Simulation summary

B2 Ca1 O6 Te1 (P1) was studied in r²SCAN, where its cell volume per atom equals 12 Å3/atom.

SrCaSi2F12 (R-3m) was studied in r²SCAN, where its cell volume per atom equals 11 Å3/atom.

Ca2 Cu1 In1 (Pmmn) was studied in r²SCAN, where its cell volume per atom equals 27 Å3/atom.

Ta3MoNi8Ga4 (Pm-3m) was studied in r²SCAN, where its cell volume per atom equals 13 Å3/atom.

Within HSE06+D3, Al2 C1 O5 (P-1) is found to have a cell volume per atom of 11 Å3/atom.

As4 Cr1 Cs2 Nb1 (Fddd) (without spin polarization) was studied in r²SCAN, where its cell volume per atom equals 35 Å3/atom.

Within r2SCAN+rVV10, La1 Ni2 Te5 Y1 (C2) is found to have a cell volume per atom of 25 Å3/atom.

Within r2SCANh, Ga3 In1 N4 (Pmc21) is found to have a cell volume per atom of 12 Å3/atom.

As measured, Be1 Na2 O2 (P21) has a volume of 11.89 Å³/atom (diffraction). Be1 Na2 O2 (I-42d) was studied in r²SCAN, where its cell volume per atom equals 10 Å3/atom.

BiGa2O5 (Pc) was studied in r2SCAN+rVV10, where its cell volume per atom equals 11 Å3/atom.

Na2Hf4V3N9 (C2/m) was studied in r²SCAN, where its cell volume per atom equals 11 Å3/atom.

Within r2SCAN+rVV10, Bi1 La1 O4 Zn1 (Pca21) is found to have a cell volume per atom of 15 Å3/atom.

N4 Nb2 Ni1 (Immm) was studied in r²SCAN, where its cell volume per atom equals 14 Å3/atom.

Al1 Cu1 Mn1 (Imma) was studied in r²SCAN, where its cell volume per atom equals 14 Å3/atom.

HfRu5Cu2 (Pma2) was studied in r²SCAN, where its cell volume per atom equals 14 Å3/atom.

wurtzite GaSb (P63mc) was studied in r2SCAN+rVV10, where its cell volume per atom equals 28 Å3/atom.

In experiments on Ba1 S2 (C2/c), the volume is 29.04 Å³/atom (diffraction). Ba1 S2 (I4/mcm) was studied in HSEsol, where its cell volume per atom equals 27 Å3/atom.

Cr3ZnB (Cmcm) was studied in r²SCAN, where its cell volume per atom equals 11 Å3/atom.

Au1 Ga3 O6 (P21/c) was studied in r²SCAN, where its cell volume per atom equals 11 Å3/atom.

Bi1 O1 S1 Sb1 Se1 (P4/nmm) was studied in r2SCAN+rVV10, where its cell volume per atom equals 22 Å3/atom.

Within r²SCAN, FeBe4Ge (F-43m) is found to have a cell volume per atom of 9 Å3/atom.

YFe5CoNi3Si4 (Ima2) was studied in r²SCAN, where its cell volume per atom equals 13 Å3/atom.

Within r2SCAN+U, CoInO3 (R3c) (no spin) is found to have a cell volume per atom of 10 Å3/atom.

Within r2SCAN+rVV10, B1 In1 Se5 Sn1 (P3) is found to have a cell volume per atom of 24 Å3/atom.